formula, space group, system, method, result, observed
NaCuS, "P63/mmc, no. 194", -, PET-MAD-S 1.6 (machine-learned potential), formation energy -0.8 eV per atom, -
Cu2Ag7, P-31m, at 6 GPa, AM05, density of states within about 0.2 eV of the Fermi level 0.231 states/eV per atom, -
Fe5Pb2Ge, I4/mmm, -, SevenNet-0 (machine-learned potential), lowest optical phonon at the zone centre (negative if imaginary) -123.7 cm⁻¹, -
C7H7ClO4, "P-1, no. 2", P = 2 GPa, PET-MAD-S 1.6+D3(BJ) (machine-learned potential), volume 9 Å³ per atom, "C7H7ClO4 (P-1) at ambient pressure: volume 10.36 Å³/atom (120 K, diffraction)"
TaMoRh8, "Cmmm, no. 65", under biaxial strain of -1% in the (001) plane, HSE06, "density of states within about 0.2 eV of the Fermi level 0.670 states/eV per atom; energy relative to the unstrained cell 3.680 meV/atom; mean in-plane stress, positive in tension -4.202 GPa", -
MgHg4STe4, "I-4m2, no. 119", -, PBEsol, volume 32 Å³ per atom, -
Ag2Cu4Al, "Imm2, no. 44", -, LDA, density of states within about 0.2 eV of the Fermi level 0.281 states/eV per atom, -
Sr3RuO6, "C2/m, no. 12", uniaxially strained by -0.5% along [100], PBEsol, volume 14 Å³ per atom, -
C3Cl3BrN2S3, "P21/m, no. 11", -, HSE06+D3(BJ), calculated band gap 2.7 eV, -
MnSb4Se7, C2/m, spins 120° spiral, PBEsol, largest spin moment on one atom 4.071 μB, -
BaIn4GeSi2, "P4/mmm, no. 123", -, HSE06, density of states within about 0.2 eV of the Fermi level 0.324 states/eV per atom, -
InAl3P2SbAs, "Cm, no. 8", under biaxial strain of -1% in the (100) plane, LDA, calculated band gap 0.9 eV, -